| crystal | symmetry | functional | remark | heat of formation [eV/atom] | expt. |
|---|---|---|---|---|---|
| BaPdP2 | Cmcm, #63 | PET-MAD-S 1.6 (machine-learned potential) | - | -0.89 | - |
| Ga2BSb3 | P3m1, #156 | revTPSS | doubtful: it includes the strain energy of another functional's geometry | 0.21 | - |
| MgY3S | Pm-3m, #221 | GGA-PBEsol | - | -0.80 | - |
| Y6NiPdAg4 | C2/m | GGA-PBEsol | - | -0.42 | - |
| Y2ScZn3 | P4/mmm, #123 | r2SCAN+SOC | - | -0.40 | - |
| Sr5Bi2O2 | P4/mmm, #123 | r²SCAN | - | -1.94 | - |
| MgTaF6 | Fm-3m, #225 | r²SCAN | - | -3.40 | - |
| CaBr4 | P-1, #2 | PET-MAD-S 1.6 (machine-learned potential) | - | -1.52 | - |
| ZrPd2Zn | I4/mmm, #139 | HSE | - | -0.81 | - |
| YRhBC | P4/nmm, #129 | optB88-vdW | - | -0.63 | - |
| RbIF6 | R-3, #148 | SevenNet-0 (machine-learned potential) | - | -1.92 | - |
| InF3 | R-3c, #167 | GGA-PBEsol | - | -2.53 | formation enthalpy = -1189 kJ/mol |
| BaZrO3 | R-3c | GGA-PBEsol | - | -3.43 | BaZrO3 (Pm-3m): formation enthalpy = -1780 kJ/mol (298 K, Barin's thermochemical tables) |
| V4C | I41/amd | SOGGA | - | -0.24 | - |
| Ti4AuSnC2 | P-6m2 | r2SCAN+SOC | - | -0.81 | - |
| TiMo2Ru | I4/mmm, #139 | PET-MAD-S 1.6 (machine-learned potential) | - | -0.27 | - |